- FePdNi₂ in P4/mmm: LDA (VWN) (remark: doubtful) mean Fermi velocity ⟨v_F⟩ 2.717 10⁵ m/s
- wurtzite InP in P6₃mc, +2% uniaxial strain along [0001], other dimensions held: DFT (r2SCAN) calculated electronic band gap 0.9 eV [observed: InP (P63mc): band gap 1.42 eV (nanostructure, 300 K, photoluminescence)]
- AlB₅N₆ in P-62m, -1.5% uniaxial strain along [1-100]: rev-vdW-DF2 calculated electronic band gap 3.8 eV
- K2Ni2Ge2O7 in P-31m: DFT (r2SCAN) magnetic moment per atom 0.0 μB per atom
- HfSnO₄ in P-4m2, on the lattice of HfTiO4: DFT-PBEsol average nearest-neighbor distance 2.011 Å, mean Sn-site bond distance (CN = 4) 2.016 Å
- NiFe in Pm-3m: DFT-PBE (remark: doubtful: it includes the strain energy of another functional's geometry) structural energy difference relative to the P4/mmm form 144.9 meV per atom
- Ca3AsSb in Pm-3m, +2.4% uniaxial strain along [110]: DFT-PBEsol (remark: without LO-TO splitting) highest Γ-point phonon frequency 317 cm⁻¹
- W₂MoSe₆, freestanding sheet: HSE06@PBE calculated E_g (direct) 2.157 eV